{"compound": "In2AsP", "space_group": "P-4m2", "method": "PET-OMAD-S (machine-learned potential)", "remark": "without LO-TO splitting", "highest zone-center phonon frequency [cm-1]": 297}
{"compound": "face-centered cubic palladium", "method": "DFT (PBE)", "bulk modulus [GPa]": 169, "measured": "bulk modulus = 180 GPa (fcc)"}
{"compound": "Ga₂AlN₃", "space_group": "I-4m2, tetragonal", "method": "HSE06@PBE", "computed smallest direct gap [eV]": 3.767, "measured": "Ga2AlN3 (alloy, P63mc): band gap = 4.09 eV (film, photoluminescence peak)"}
{"compound": "Ag5CuSn6", "space_group": "P-3m1", "method": "WC", "computed band gap [eV]": 0.00}
{"compound": "NbW₃S₄Se₄", "space_group": "P3m1, trigonal", "method": "SCAN", "density of states within about 0.4 eV of the Fermi level [states/eV per atom]": 0.190}
{"compound": "SnGe₃Se₂Te₂", "space_group": "Pm, monoclinic", "system": "(001)-plane biaxial strain: -0.5%", "method": "DFT-LDA", "computed smallest direct gap [eV]": 0.476}
{"compound": "SnMoS4", "space_group": "P2/m", "method": "rev-vdW-DF2", "density of states within about 0.2 eV of the Fermi level [states/eV per atom]": 0.389}
{"compound": "Zr₅Sn₃O", "space_group": "P6₃/mcm, hexagonal", "method": "PET-OMAD-S (machine-learned potential)", "volume [Å³/atom]": 19.2}
{"compound": "TiMoAgCu₂", "space_group": "I4mm, tetragonal", "method": "MACE-MPA-0 (machine-learned potential)", "remark": "without LO-TO splitting", "highest zone-center phonon frequency [cm-1]": 207}
{"compound": "Ni2GeSi", "space_group": "Pmm2", "method": "DFT (PBEsol)", "density of states within about 0.2 eV of the Fermi level [states/eV per atom]": 0.311, "mean Fermi velocity [10⁵ m/s]": 5.861}
{"compound": "WMo₆CrN₈", "space_group": "Pm, monoclinic", "method": "revPBE", "computed band gap [eV]": 0.00}
{"compound": "Mo₄S₇Se", "space_group": "Cm, monoclinic", "system": "+1.5% [010] uniaxial strain, lateral dimensions fixed", "method": "GFN1-xTB (tight binding)", "remark": "doubtful: it relaxed to a cell whose proportions differ from the given one's by over 8%", "energy relative to the unstrained cell [meV/atom]": 1.808, "uniaxial stress, positive in tension [GPa]": 2.077}